{"formula": "La-doped wurtzite GaN with La on 4.17% of cation sites", "case": "cell and ions relaxed to zero stress, single Ga46La2N48 SQS cell", "xc": "r2SCAN meta-GGA", "remark": "not checked against measurements", "a [Å]": 3.217, "c-axis lattice constant [Å]": 5.230}
{"formula": "layered hexagonal (held flat) AlN with Mg on 16.7% of the cation sites and Ta on 8.33% of the cation sites", "case": "stress-free, one quasi-random Al36Mg8Ta4N48 cell", "xc": "r2SCAN meta-GGA", "remark": "not checked against measurements", "a [Å]": 3.373, "c-axis lattice constant [Å]": 4.191}
{"formula": "Mn-doped polar orthorhombic Hf0.5Zr0.5O2 (Pca2₁) with Mn on 9.38% of cation sites and charge-compensating vacancies on 4.69% of O sites", "case": "cell and ions relaxed to zero stress, single Zr15Hf14Mn3O61 SQS cell", "xc": "DFT-LDA", "remark": "not checked against measurements", "a [Å]": 5.156, "cell length b [Å]": 5.001, "c-axis lattice constant [Å]": 5.025}
{"formula": "Sb-doped polar orthorhombic Hf0.5Zr0.5O2 (Pca2₁) with Sb on 18.8% of cation sites and charge-compensating vacancies on 4.69% of O sites", "case": "cell and ions relaxed to zero stress, single Hf13Zr13Sb6O61 SQS cell", "xc": "DFT-LDA", "remark": "not checked against measurements", "a [Å]": 5.264, "cell length b [Å]": 5.040, "c-axis lattice constant [Å]": 5.072}
{"formula": "the 180° domain wall on (11-20) in wurtzite Al0.625Sc0.375N", "case": "the armchair inversion boundary, one random arrangement of 240 sites", "xc": "r2SCAN+rVV10", "single-domain lattice parameter a [Å]": 3.290, "c_single-domain [Å]": 4.961}
{"formula": "wurtzite GaN with Nd on 4.17% of the cation sites", "case": "stress-free, one quasi-random Ga46Nd2N48 cell", "xc": "r2SCAN+rVV10", "remark": "not checked against measurements", "a [Å]": 3.207, "c-axis lattice constant [Å]": 5.212}
{"formula": "layered hexagonal (held flat) GaN with Zn on 8.33% of the cation sites and Zr on 8.33% of the cation sites", "case": "stress-free, one quasi-random Ga40Zn4Zr4N48 cell", "xc": "DFT (PBEsol)", "remark": "not checked against measurements", "a [Å]": 3.348, "c-axis lattice constant [Å]": 4.732}
{"formula": "half-Heusler MgPdSb", "xc": "r2SCAN meta-GGA", "lattice constant a [Å]": 6.2939, "experiment": "a = 6.284 Å (polycrystal, powder XRD)"}
{"formula": "w-Al0.67Sc0.33N with Be at 18.8% of the metal sites and charge-balancing vacancies at 6.25% of the N sites", "case": "cell and ions relaxed to zero stress, single Al23Sc16Be9N45 SQS cell", "xc": "r2SCAN+rVV10", "remark": "not checked against measurements", "a [Å]": 3.300, "c-axis lattice constant [Å]": 4.757}
{"formula": "Ga-doped wurtzite Al0.75Sc0.25N with Ga on 25% of cation sites", "case": "cell and ions relaxed to zero stress, single Al24Sc12Ga12N48 SQS cell", "xc": "r2SCAN meta-GGA", "a [Å]": 3.236, "c-axis lattice constant [Å]": 5.089}
{"formula": "hafnium ruthenium germanide HfRuGe", "sg": "P-62m, #189", "xc": "r2SCAN meta-GGA", "lattice constant a [Å]": 6.711, "c lattice constant [Å]": 3.735, "experiment": "a = 6.715, c = 3.726 Å"}
{"formula": "Zn-alloyed SrTiO3 perovskite with 1 Zn on the Sr sublattice per 8 formula units", "case": "stress-free, space group Amm2, pseudocubic axes a ≤ b ≤ c", "xc": "DFT (PBEsol)", "remark": "not checked against measurements", "lattice constant a [Å]": 3.834, "unit-cell dimension b [Å]": 3.922, "c lattice parameter [Å]": 3.922, "V/f.u. [Å³]": 58.99, "mean interoctahedral B–X–B bond angle [deg]": 164.6, "maximum angular distortion of the unit cell from 90° [deg]": 0.9}
{"formula": "layered hexagonal (held flat) ZnO with uncompensated vacancies on 6.25% of the O sites", "case": "relaxed lattice, Zn48O45 simulation cell", "xc": "DFT (PBEsol)", "remark": "not checked against measurements", "a [Å]": 3.367, "c-axis lattice constant [Å]": 4.517}
{"formula": "wurtzite Al0.75Sc0.25N with Zr on 6.25% of the cation sites and compensating vacancies on 2.08% of the cation sites", "case": "(0001) film at -3% biaxial strain, one quasi-random Al32Sc12Zr3N48 cell", "xc": "DFT-LDA", "remark": "not checked against measurements", "a [Å]": 3.162, "c-axis lattice constant [Å]": 5.041}
{"formula": "polar orthorhombic (Pca21) Hf0.5Zr0.5O2 with Si on 6.25% of the cation sites", "case": "(111) film at -1% biaxial strain, one quasi-random Hf15Zr15Si2O64 cell", "xc": "r2SCAN meta-GGA", "remark": "not checked against measurements", "a [Å]": 5.306, "cell length b [Å]": 5.000, "c-axis lattice constant [Å]": 5.036}
{"formula": "w-GaN with Be at 12.5% of the metal sites and charge-balancing vacancies at 4.17% of the N sites", "case": "cell and ions relaxed to zero stress, single Ga42Be6N46 SQS cell", "xc": "DFT (PBEsol)", "remark": "not checked against measurements", "a [Å]": 3.156, "c-axis lattice constant [Å]": 5.139}